Simulation summary

DFT (PBEsol) predicts that MgZnO2 (Cmmm) (+1% biaxial strain in the (001) plane) has an atomic volume of 12 Å³/atom. r2SCAN+D4 gives InGaO₃ II (remark: without LO-TO splitting) a highest Γ-point phonon frequency of 681 cm^-1. HSE06 hybrid DFT gives AgCd₂AlS₄ (No. 121) a calculated E_gap of 2.5 eV. DFT (PBEsol) predicts that ordered SrHf₀.₅Zr₀.₅O₃ (No. 87) (remark: doubtful: two programs disagree under PBEsol) has a static dielectric constant ε0 of 45. DFT-LDA gives Cu3AgIn (Cm) (at 5 GPa) a density of states N(E) averaged over approximately EF ± 0.2 eV of 0.265 states/eV per atom. DFT-LDA predicts that ordered Ta₀.₅Nb₀.₅Pd (No. 123) has a ΔEf of -0.3 eV atom⁻¹. DFT (PBEsol) predicts that cubic CaGeO₃ perovskite has an atomic volume of 10 Å³/atom. Experiment gives CaGeO3 (Pnma) a volume of 10.32 Å³/atom (diffraction). r2SCAN meta-GGA gives KNa₂ZnH₅ (No. 71) an atomic volume of 13 Å³/atom. r2SCAN meta-GGA predicts that Mo₂Ru₄AgAl (No. 166) (-3.6% strain applied along the [0001] axis) has an atomic volume of 14 Å³/atom. HSE06 hybrid DFT gives W₂Mo₂Ir₃Pt (No. 35) a calculated E_gap of 0.0 eV. DFT (PBEsol) gives ordered Sn₀.₄Ge₀.₆Se₀.₄S₀.₆ (No. 8) a highest zone-center phonon frequency of the computed cell of 231.3 cm^-1. r2SCAN+D3(BJ) predicts that orthorhombic Sb2Se3 (Pnma) (+2% uniaxial strain along [001]) has a softest optical mode frequency at q = 0 (negative if unstable) of 18.21 cm^-1. rSCAN gives ZrAuAg₂ (No. 139) an atomic volume of 18 Å³/atom. HSE06 hybrid DFT predicts that HfW (Fd-3m) has a softest optical mode frequency at q = 0 (negative if unstable) of 104.5 cm^-1. PET-OMat-S (machine-learned potential) gives Ca₂Sb₂O₇ (No. 2) an atomic volume of 16 Å³/atom. Measurements on Ca2Sb2O7 (Fd-3m) find a volume of 12.27 Å³/atom (diffraction). DFT-LDA predicts that Ta₃W₃N₄ (No. 99) (remark: doubtful: it includes the strain energy of another functional's geometry) has a ΔEf of -1.0 eV atom⁻¹. r2SCAN meta-GGA gives Cu₃AgCl₄ (No. 121) a softest optical mode frequency at q = 0 (negative if unstable) of 14.70 cm^-1. HSE12 gives AgCo₂BO₄ (No. 121) (remark: not the ground state) a calculated E_gap of 2.7 eV. WC gives YInF₆ (No. 225) a calculated E_gap of 6.0 eV. SevenNet-l3i5 (machine-learned potential) predicts that CaCu₃B₂ (No. 191) has a GH of 57.81 GPa, a Hill Young's modulus EH of 154.9 GPa, an elastic constant C11 of 222.0 GPa, an elastic constant C12 of 97.74 GPa, an elastic constant C13 of 143.4 GPa and an elastic constant C33 of 258.0 GPa. DFT (PBEsol) gives BaAg₂TiF₈ (No. 10) (-0.75% (100) biaxial strain) a strain energy of 0.408 meV per atom and an average in-plane stress (tensile positive) of -0.538 GPa. rVV10 predicts that Ti₃S₂Se₄ (No. 164) has a compression modulus of 40 GPa. HSE06 hybrid DFT predicts that Ba2SnGe (Amm2) (+0.75% biaxial strain in the (001) plane) has a density of states N(E) averaged over approximately EF ± 0.2 eV of 0.262 states/eV per atom, an average band velocity magnitude at EF of 3.125 10⁵ m/s, a strain energy of 0.791 meV per atom and an average in-plane stress (tensile positive) of 0.424 GPa. DFT (PBEsol) predicts that Lu₃InS₆ (No. 146) (at the lattice parameters of Y₃InS₆) (remark: without LO-TO splitting) has a highest Γ-point phonon frequency of 309 cm^-1. DFT-LDA gives YSi (No. 11) a density of states N(E) averaged over approximately EF ± 0.4 eV of 0.569 states/eV per atom. SevenNet-0 (machine-learned potential) gives Cs₂GeCl₂Br₂ (No. 139) a compression modulus of 15 GPa. r2SCAN meta-GGA predicts that Sc₂Zr₂FeRuCo₂ (No. 107) (+2.4% biaxial strain parallel to (001), zero out-of-plane strain) has a mean NN distance of 2.766 Å, a minimum distance from Sc to its nearest neighbors of 2.797 Å and a longest Sc bond length in the first coordination shell of 3.252 Å. DFT (PBEsol) gives HfAu₄Ag (No. 12) (remark: doubtful: the cell's symmetry or starting geometry may have kept it from a lower structure) a density of states N(E) averaged over approximately EF ± 0.2 eV of 0.514 states/eV per atom, an isotropically averaged Drude plasma energy of 5.271 eV and a ⟨ρλ⟩ (orientational average) of 11.56 10⁻¹⁶ Ω m². DFT (PBEsol) predicts that Y2GeMoO8 (I-4) (remark: doubtful) has a hole conductivity effective mass (directional harmonic mean) of 2.896 m₀. r2SCAN meta-GGA gives PdSi (No. 63) a volumetric mass density of 7.233 g/cm³, a mean NN distance of 2.413 Å, a unit-cell edge length a of 3.012 Å, a cell length b of 8.769 Å, a c-axis lattice parameter of 4.676 Å and a mean distance d_avg of the 5 nearest atoms from the Pd site of 2.466 Å. Measurements on PdSi (MnP type, Pnma) find a density of 7.76 g/cm³. DFT (PBEsol) predicts that NbZn (No. 123) (remark: without LO-TO splitting) has a highest Γ-point phonon frequency of 253 cm^-1. WC predicts that LaYV₂O₈ (No. 119) (remark: doubtful: it includes the strain energy of another functional's geometry) has a ΔEf of -3.0 eV atom⁻¹.